DFT results

- Co4 Sc3 Ti1 (Im-3m): r2SCAN volume 14.9 Å³/atom
- Al2 O5 Si1 (Cmc2_1): r2SCAN volume 13.0 Å³/atom [lab value: Al2 O5 Si1 (P-1): volume = 9.17 Å³/atom (298 K, diffraction)]
- P2O5 (Pnma): r2SCAN volume 9.3 Å³/atom [lab value: P2O5 (R3c): volume = 14.59 Å³/atom (diffraction)]
- Mg4Cu4InSn3 (P-43m): r2SCAN volume 19.8 Å³/atom